DFT results

With DFT-HSE06, we obtain for ordered Mg0.5Zn0.5O (I-42d, No. 122) a calculated direct band gap of 3.76 eV. Measurements on Mg0.5Zn0.5O (alloy, P63mc) find a band gap of 4.5 eV (film).
With DFT-HSE06, we obtain for Mg2BeAsBr3 (P-3m1, No. 164) a calculated direct band gap of 2.76 eV.